ordered Hf0.5Zr0.5O2 (P21), 4 + 4 superlattice; HSE06+BSE; binding energy of the lowest direct exciton: 0.537 eV; refractive index at 589 nm with excitons: 2.255
V4InGaC2 (P-6m2), 1 + 1 superlattice; DFT (r2SCAN); formation energy: -0.5 eV per atom
Ta3FeNi (Cmmm), 1 + 1 superlattice; DFT-PBEsol; density of states within about 0.4 eV of the Fermi level: 0.999 states/eV per atom; spin polarisation near the Fermi level: -17.75 %; largest spin moment on one atom: 1.643 μB
SrLaCo intermetallic (Cmcm); BEEF-vdW; formation energy: 0.0 eV per atom
CuAu-ordered copper indium disulfide; BEEF-vdW; volume: 22 Å³ per atom; vs experimental value: CuInS2 (I-42d): volume = 21.04 Å³/atom (diffraction)
lanthanum palladium germanide LaPdGe2 (Cmcm); MACE-MPA-0 (machine-learned potential); highest zone-centre vibration of the computed cell: 221.4 cm⁻¹
tantalum titanium silicide TaTiSi4 (F222), 1 + 1 superlattice; hybrid DFT (HSE06); density of states within about 0.4 eV of the Fermi level: 0.217 states/eV per atom
MgCdY6Al4 intermetallic (P4/mmm), 1 + 1 superlattice; DFT (LDA) (remark: doubtful: it includes the strain energy of another functional's geometry); formation energy: -0.4 eV per atom